crystal & space group & case & experiment & method & remark & result \\
\hline
hexagonal ordered Ge$_{0.5}$Si$_{0.5}$C & P$\bar{6}$m2, hexagonal & P = 6 GPa & - & rev-vdW-DF2 & - & ΔV/V -12.69 % \\
orthorhombic ordered AlP$_{0.8}$As$_{0.2}$ & Imm2, orthorhombic & -3% [100] uniaxial strain & - & WC & - & theoretical minimum direct band gap 1.088 eV \\
cubic C & Fd$\bar{3}$m, cubic & [110], [001] shear strain component = +3.6% & - & PBEsol & - & average nearest-neighbour interatomic distance 1.517 Å; min. C–1NN distance 1.517 Å; distance from carbon to the furthest atom in its first coordination sphere 1.562 Å \\
costibite CoSbS & Pmn2$_{1}$, orthorhombic & (100)-plane biaxial strain: -1% & - & PBEsol & doubtful & DOS within ~0.2 eV of E$_{F}$ 0.141 states/eV per atom \\
PbMg3S2Se2 & Cmm2 & on the lattice of CdMg3S2Se2 & - & PBEsol & - & average nearest-neighbour interatomic distance 2.471 Å; average distance from the Pb site to its 4 nearest neighbors 2.773 Å \\
tetragonal LiNbO$_{3}$ & P4/mbm, tetragonal & - & LiNbO3 (R3c): formation enthalpy -1338 kJ/mol & LDA & doubtful: it includes the strain energy of another functional's geometry & ΔH$_{f}$ -2.80 eV atom⁻¹ \\
PtNiGe2 & Pmc21 & +1% uniaxial strain along [100], other dimensions held & - & PBE & - & DOS within ~0.2 eV of E$_{F}$ 0.289 states/eV per atom; energy relative to the unstrained structure 0.812 meV/atom; uniaxial stress σ (positive in tension) 1.896 GPa \\
SnWS$_{4}$ & - & two-dimensional crystal & - & optB88-vdW & - & workfunction 5.66 eV \\
monoclinic TiNb$_{5}$W$_{2}$C$_{4}$ & Pm, monoclinic & - & - & AM05 & - & ΔH$_{f}$ -0.50 eV atom⁻¹ \\
Ag & - & P = 1.5 GPa & - & SCC-DFTB (tight binding) & - & DOS within ~0.2 eV of E$_{F}$ 0.333 states/eV per atom; average band velocity magnitude at E$_{F}$ 11.74 10⁵ m/s \\
gamma-MgH$_{2}$ & - & Pca2_1 starting structure & MgH2 (P42/mnm): volume 10.27 Å³/atom (diffraction) & PET-OMAD-S (machine-learned potential) & - & cell volume per atom 9.8 Å³ per atom \\
monoclinic ordered SrHf$_{0.5}$Zr$_{0.5}$O$_{3}$ & C2/m, monoclinic & - & - & PBEsol & - & conduction-band effective mass 0.60 m_0 \\
rhombohedral ordered Ga$_{0.4}$Al$_{0.6}$As$_{0.8}$Sb$_{0.2}$ & R3m, rhombohedral & - & - & GFN1-xTB (tight binding) & - & cell volume per atom 23.4 Å³ per atom \\
TiNbSi2 & Immm & -3.6% uniaxial strain along [010], other dimensions held & - & r2SCAN & - & DOS within ~0.2 eV of E$_{F}$ 0.480 states/eV per atom; average band velocity magnitude at E$_{F}$ 5.665 10⁵ m/s \\
orthorhombic RuTaO$_{4}$ & Cmmm, orthorhombic & - & - & MACE-MPA-0 (machine-learned potential) & - & Voigt–Reuss–Hill shear modulus 62.00 GPa; Hill-averaged Young's modulus 168.6 GPa \\
rhombohedral Ga$_{5}$AlN$_{6}$ & R3, rhombohedral & +1% [0001] uniaxial strain & - & r2SCAN & - & theoretical minimum direct band gap 2.623 eV \\
monoclinic Ga$_{4}$HfO$_{8}$ & C2/m, monoclinic & - & - & PBEsol & - & theoretical E$_{g}$ 2.85 eV \\
In3Al2GaP3As3 & Cm & -3% uniaxial strain along [001] & - & PBEsol & - & cell volume per atom 23.7 Å³ per atom \\
tetragonal AgCuS & P4/nmm, tetragonal & P = 4 GPa & AgCuS (Pmc21) at ambient pressure: volume 17.58 Å³/atom (13 K, diffraction) & SevenNet-0 (machine-learned potential) & - & cell volume per atom 15.6 Å³ per atom \\
trigonal ordered Cd$_{0.5}$Zn$_{0.5}$S & P3m1, trigonal & P3m1 site ordering, fraction of unlike pairs = 38% & - & PBEsol & - & ΔH$_{f}$ -0.69 eV atom⁻¹ \\
rhombohedral K$_{6}$IrCrF$_{12}$ & R$\bar{3}$m, rhombohedral & - & - & rSCAN & - & magnetization M 0.15 Bohr magnetons per atom \\
NbMoN2 & P-3m1 & +1.6% biaxial strain in the (0001) plane & - & RPBE & - & DOS within ~0.2 eV of E$_{F}$ 0.421 states/eV per atom; average band velocity magnitude at E$_{F}$ 5.569 10⁵ m/s \\
wurtzite GaN & P63mc & +1.5% uniaxial strain along [11-20] & unstrained GaN (P63mc): band gap 3.42 eV (direct) & GW (G0W0@PBE) & - & theoretical E$_{g}$ 2.95 eV \\
rhombohedral ordered K$_{0.5}$Li$_{0.5}$TaO$_{3}$ & R32, rhombohedral & P = 4 GPa & - & PBEsol & - & cell volume per atom 11.6 Å³ per atom \\